Computed values

## KLaHf2O6 (Amm2)
r2SCAN results
remark: doubtful: it includes the strain energy of another functional's geometry
formation energy from the elements: -3.6 eV per atom

## ordered SnSe$_{0.5}$S$_{1.5}$, two-dimensional crystal, ε$_{biax}$ = +0.75% in plane
PET-OMat-S (machine-learned potential) results
remark: without LO-TO splitting
highest phonon wavenumber at q = 0 (without LO–TO splitting): 327 1/cm

## HfS$_3$ (hafnium trisulfide), two-dimensional crystal, ε$_{biax}$ = +2.4% in plane
PW91 results
VBM depth below vacuum: 6.1 eV

## wurtzite SiGe (P63mc)
GW (G₀W₀@PBE) results
theoretical band-gap energy: 0.9 eV
expt.: Si0.5Ge0.5 (alloy, amorphous): optical gap 1.43 eV (film, hydrogenated a-Si,Ge:H, about 50 at.% Ge, magnetron sputtered, Tauc plot)

## Li$_2$IrFeO$_4$ (No. 166), under 6 GPa
PBE results
remark: doubtful: the run may have ended in a false, metastable or unconverged electronic or spin state
magnetic moment: 0.3 μB per atom

## CsHgSbSe3 (Cmc21)
LDA results
CBM effective mass: 0.19 m0

## cubic perovskite potassium magnesium trifluoride (No. 221)
LDA results
CBM effective mass: 0.51 m0

## FeSe (P63/mmc), +1.5% uniaxial strain along [1-100], other dimensions held
PBEsol results
theoretical band-gap energy: 0.0 eV

## ordered Sn$_{0.5}$Ge$_{0.5}$Te$_2$, two-dimensional crystal
PBE+D3 results
theoretical band-gap energy: 0.0 eV

## Sb$_3$Se$_2$S (No. 164)
PET-MAD-S 1.6 (machine-learned potential) results
elastic constant C$_{11}$: 86.27 GPa
elastic constant C$_{12}$: 75.35 GPa
elastic constant C$_{13}$: 55.81 GPa
elastic constant C$_{33}$: 48.45 GPa
elastic constant C$_{44}$: 19.94 GPa

## ordered Hf$_{0.25}$Zr$_{0.75}$O$_2$ (No. 115)
revTPSS results
theoretical smallest valence-to-conduction band gap at the same k-point: 4.263 eV

## CdSnAs$_2$ (cadmium tin arsenide) (No. 166)
r²SCAN+D3(BJ) results
longitudinal wave velocity of the polycrystalline aggregate: 4.097 km/s
polycrystalline transverse sound velocity: 2.126 km/s
Debye temperature Θ$_D$ from the average sound velocity: 251.4 K
expt.: CdSnAs2 (I-42d): transverse speed of sound 2.06 km/s; CdSnAs2 (chalcopyrite, I-42d): Debye temperature 234 K (calorimetric, 0 K value, low-temperature specific heat)

## ordered Ge$_{0.1}$Si$_{0.9}$ (No. 119), +0.8% uniaxial strain parallel to [100]
PBEsol results
theoretical band-gap energy: 0.3 eV

## ScYAl$_2$O$_6$ (No. 121), under 5 GPa
CHGNet 0.3.0 (machine-learned potential) results
V/N: 10 Å³ per atom

## YNbSe4 (P-6m2)
TPSS results
density of states within about 0.2 eV of the Fermi energy: 1.127 states/eV per atom

## MoAl$_2$ (No. 141), -1% (001) biaxial strain
PBEsol results
density of states within about 0.4 eV of the Fermi energy: 0.783 states/eV per atom

## HgSnSTe (No. 160)
MACE-MPA-0 (machine-learned potential) results
elastic constant C$_{11}$: 49.18 GPa
elastic constant C$_{12}$: 53.44 GPa
elastic constant C$_{13}$: 39.15 GPa
elastic constant C$_{33}$: 65.68 GPa
elastic constant C$_{44}$: -15.34 GPa

## Al$_3$O$_4$ (No. 74), under 6 GPa
r2SCAN results
density of states within about 0.4 eV of the Fermi energy: 0.178 states/eV per atom

## WVO$_4$ (No. 65)
PBE results
density of states within about 0.2 eV of the Fermi energy: 0.442 states/eV per atom
spin polarization ratio near the Fermi energy: 59.05 %
max. atomic spin moment m$_s$: 1.674 μB

## YIr$_5$ (No. 191)
LDA results
density of states within about 0.2 eV of the Fermi energy: 1.280 states/eV per atom

## AgAu (No. 166)
PBEsol results
cell parameter a: 2.866 Å
c: 14.14 Å
theoretical density: 15.10 g/cc
nearest-neighbor distance averaged over all atoms: 2.866 Å

## ZnGeN$_2$ (zinc germanium nitride) (No. 160), constrained to the ZnSiN$_2$ lattice
optB88-vdW results
remark: without LO-TO splitting
highest phonon wavenumber at q = 0 (without LO–TO splitting): 815 1/cm
expt.: unstrained ZnGeN2 (Pna21): highest zone-centre phonon 785.9 cm⁻¹ (single crystal, polarized micro-Raman)

## Na$_2$LiTlF$_6$ (No. 225)
HSE06@PBE results
theoretical smallest valence-to-conduction band gap at the same k-point: 5.304 eV

## TiMo$_3$N$_2$ (No. 44), +2% (001) biaxial strain
PBEsol results
density of states within about 0.2 eV of the Fermi energy: 0.436 states/eV per atom